DFT results

Task: estimate the r2SCAN+U result for Cu₁₂Si₁₂O₃₇ in #1.
Answer: volume 15.3 Å³/atom

Task: estimate the r2SCAN result for SrLa2ZnO5 in P4/mbm.
Answer: volume 15.1 Å³/atom

Task: estimate the r2SCAN result for Mn₂Ca₂P₃H in #63.
Answer: volume 18.9 Å³/atom

Q: What does r2SCAN give for VNbSrO₆ in #30?
A: The volume is 14.2 Å³/atom.

Q: What does r2SCAN+rVV10 give for rubidium chloride in #221?
A: The volume is 29.3 Å³/atom.
When RbCl (Fm-3m) is measured, the volume is 35.63 Å³/atom (diffraction).

Task: estimate the r2SCAN result for SnSrO in #11.
Answer: volume 23.7 Å³/atom

Q: What does r2SCAN give for Si₃B₂₂C₄ in #8?
A: The volume is 8.2 Å³/atom.

Task: estimate the r2SCAN result for VCu₂O₅ in #15.
Answer: volume 12.9 Å³/atom

Q: What does r2SCAN give for SrSb₂Te₄ in #62?
A: The volume is 34.8 Å³/atom.

Task: estimate the r2SCAN result for Pd3AgGe in Amm2.
Answer: volume 16.2 Å³/atom

Task: estimate the r2SCAN+U+rVV10 result for Fe₃SbO₆ in #147.
Answer: volume 14.1 Å³/atom

Q: What does r2SCAN give for WIrAg₂O₆ in #65?
A: The volume is 12.4 Å³/atom.

Q: What does r2SCAN+rVV10 give for In₂₃C₄₀F₃₇ in #1?
A: The volume is 14.5 Å³/atom.

Task: estimate the r2SCAN+rVV10 result for SnZr₂MgO₆ in #2.
Answer: volume 12.7 Å³/atom

Q: What does r2SCAN+U+rVV10 give for PdFeBi₂O₆ in #1?
A: The volume is 12.8 Å³/atom.

Q: What does r2SCAN give for Nb₂MnN₃ in #12?
A: The volume is 10.6 Å³/atom.